{"formula": "stannous fluoride", "sg": "P41212, tetragonal", "case": "biaxially strained by +1% in the (110) plane", "xc": "rev-vdW-DF2", "remark": "doubtful: it includes the strain energy of another functional's geometry", "energy difference ΔE with respect to the unstrained lattice [meV per atom]": 3.620}
{"formula": "SnPb3Si", "sg": "R3m, rhombohedral", "xc": "PET-MAD-S 1.6 (machine-learned potential)", "elastic constant C44 [GPa]": 13.77}
{"formula": "In2GaAl2Sb5", "sg": "R3m", "xc": "PBE", "remark": "without LO-TO splitting", "highest-frequency Γ mode without LO–TO splitting [cm^-1]": 306}
{"formula": "Hf5SiN8", "sg": "F-43m, cubic", "xc": "PBE", "remark": "doubtful", "elastic constant C11 [GPa]": 362.3}
{"formula": "Ti4CN", "sg": "I-4m2, tetragonal", "case": "under uniaxial strain of -1% in the [100] direction", "xc": "LDA", "density of states within about 0.2 eV of the Fermi energy [states/eV per atom]": 0.513, "energy difference ΔE with respect to the unstrained lattice [meV per atom]": 1.586, "σ (uniaxial, tension positive) [GPa]": -4.188}
{"formula": "rubidium telluride", "sg": "P63/mmc, hexagonal", "xc": "LDA", "softest optical mode frequency at q = 0 (negative if unstable) [cm^-1]": 42.18}
{"formula": "MnCoSi", "sg": "F-43m, cubic", "xc": "PBEsol", "calculated E_gap [eV]": 0.00}
{"formula": "HfMoO5", "sg": "I4mm, tetragonal", "xc": "PET-MAD-S 1.6 (machine-learned potential)", "mean atomic volume [A^3/atom]": 19.0}
{"formula": "Au3Cu5Sb8", "sg": "P-3m1, trigonal", "xc": "SevenNet-0 (machine-learned potential)", "elastic constant C44 [GPa]": 11.48, "Poisson's ratio (Hill)": 0.431, "longitudinal acoustic velocity (polycrystalline average) [km s⁻¹]": 3.269, "polycrystalline shear wave velocity [km s⁻¹]": 1.138, "elastic Debye temperature θD [K]": 139.0}
{"formula": "ordered In0.5Ga0.5Se0.5Te0.5", "sg": "P-6m2, hexagonal", "xc": "PBE+D3(BJ)", "mean atomic volume [A^3/atom]": 29.7}
{"formula": "γ-TiCu", "sg": "P4/nmm, tetragonal", "case": "biaxially strained by -0.75% in the (110) plane", "xc": "EAM (force field)", "energy difference ΔE with respect to the unstrained lattice [meV per atom]": 1.106, "average in-plane stress (tensile positive) [GPa]": -1.700}
{"formula": "Pb3Si3Sb8", "sg": "Pm, monoclinic", "xc": "r2SCAN", "remark": "doubtful: it includes the strain energy of another functional's geometry", "enthalpy of formation [eV per atom]": 0.22}
{"formula": "CuBiTe2", "sg": "P-4m2", "xc": "HSE06", "calculated E_gap [eV]": 0.00}
{"formula": "Re2SSe3", "sg": "P-6m2", "xc": "PBE", "density of states within about 0.4 eV of the Fermi energy [states/eV per atom]": 0.695}
{"formula": "LiCuIn2", "sg": "F-43m, cubic", "xc": "PBEsol", "mass density [g/cm^3]": 6.869, "⟨dNN⟩ [Å]": 2.867, "unit cell dimension a [Å]": 6.621, "average of the 8 shortest interatomic distances from the Cu site [Å]": 2.867}
{"formula": "SnSSe", "sg": "C2, monoclinic", "xc": "PBEsol", "calculated minimum vertical band gap [eV]": 0.408}
{"formula": "Ba3SrMo4O16", "sg": "P1", "case": "+0.75% biaxial strain in the (010) plane", "xc": "PBEsol", "hole effective mass (harmonic mean over directions) [m_e]": 3.085, "energy difference ΔE with respect to the unstrained lattice [meV per atom]": 0.584, "average in-plane stress (tensile positive) [GPa]": 0.815}
{"formula": "Al2Cu", "sg": "I4/mmm", "case": "+2% uniaxial strain along [100]", "xc": "PBEsol", "remark": "doubtful", "energy difference ΔE with respect to the unstrained lattice [meV per atom]": 2.273}
{"formula": "LuSc3Ga2Al2O12", "sg": "R3, rhombohedral", "case": "under uniaxial strain of -1.2% in the [0001] direction", "xc": "PBEsol", "remark": "doubtful: it includes the strain energy of another functional's geometry", "energy difference ΔE with respect to the unstrained lattice [meV per atom]": -1.556}
{"formula": "GeSb2Se2Te2", "sg": "Pmm2, orthorhombic", "xc": "HSE06", "remark": "doubtful: the step to a band edge, which was taken from another method's bands, may not hold here", "calculated E_gap [eV]": 0.31}
{"formula": "SrGa2O4", "sg": "Cc", "xc": "MACE-MPA-0 (machine-learned potential)", "Voigt–Reuss–Hill shear modulus [GPa]": 35.94, "VRH-averaged elastic modulus E [GPa]": 91.00, "Poisson's ratio (Hill)": 0.266, "longitudinal acoustic velocity (polycrystalline average) [km s⁻¹]": 4.971, "polycrystalline shear wave velocity [km s⁻¹]": 2.807, "elastic Debye temperature θD [K]": 375.8}
{"formula": "HfPtSe4", "sg": "C2/m", "case": "+2% biaxial strain in the (100) plane", "xc": "LDA", "mean atomic volume [A^3/atom]": 22.3}
{"formula": "monteponite (cadmium oxide)", "xc": "CHGNet 0.3.0 (machine-learned potential)", "Voigt–Reuss–Hill shear modulus [GPa]": 33.87, "VRH-averaged elastic modulus E [GPa]": 91.67, "elastic constant C11 [GPa]": 146.6, "elastic constant C12 [GPa]": 82.81, "elastic constant C44 [GPa]": 35.25, "Poisson's ratio (Hill)": 0.353}
{"formula": "CdZn2S3", "sg": "P3m1", "case": "-2.4% uniaxial strain along [1-100]", "xc": "PET-OMat-S (machine-learned potential)", "mean atomic volume [A^3/atom]": 21.9}
{"formula": "indium monoselenide", "case": "free-standing 2D crystal", "xc": "PBEsol", "electron affinity (EA) [eV]": 4.48}
{"formula": "IrPtO4", "sg": "Pmmm, orthorhombic", "case": "biaxially strained by -1.5% in the (001) plane", "xc": "MACE-MPA-0 (machine-learned potential)", "energy difference ΔE with respect to the unstrained lattice [meV per atom]": 8.418, "average in-plane stress (tensile positive) [GPa]": -8.339}
{"formula": "gallium(III) sulfide", "sg": "R-3c, rhombohedral", "case": "at the lattice parameters of In2S3", "xc": "PBEsol", "⟨dNN⟩ [Å]": 2.607, "average of the 6 shortest interatomic distances from the Ga site [Å]": 2.613}
{"formula": "ordered Na0.5Li0.5BaAs", "sg": "P-62m, hexagonal", "case": "biaxially strained by -1.5% in the (10-10) plane", "xc": "PBE", "hole effective mass (harmonic mean over directions) [m_e]": 0.260, "energy difference ΔE with respect to the unstrained lattice [meV per atom]": 2.387, "average in-plane stress (tensile positive) [GPa]": -0.851}
{"formula": "HfTiO4", "sg": "Cmmm", "case": "on the lattice of GeTiO4", "xc": "PBE", "calculated minimum vertical band gap [eV]": 2.508}
{"formula": "thallium hexachlorostannate", "sg": "Fm-3m, cubic", "case": "biaxially strained by -2.4% in the (001) plane", "xc": "LDA", "mean atomic volume [A^3/atom]": 23.6, "experiment": "unstrained Tl2SnCl6 (Fm-3m): volume 27.53 Å³/atom (diffraction)"}
{"formula": "In2GeSiO7", "sg": "Cm, monoclinic", "xc": "HSEsol", "calculated minimum vertical band gap [eV]": 4.294}
{"formula": "fluorite-type cobalt disilicide", "xc": "r2SCAN", "elastic constant C44 [GPa]": 100.8, "Poisson's ratio (Hill)": 0.327, "longitudinal acoustic velocity (polycrystalline average) [km s⁻¹]": 7.704, "polycrystalline shear wave velocity [km s⁻¹]": 3.907, "elastic Debye temperature θD [K]": 561.8, "experiment": "C44 84 GPa (single crystal, 298 K, ultrasonic), Debye temperature 520 K (calorimetric, low-temperature specific heat)"}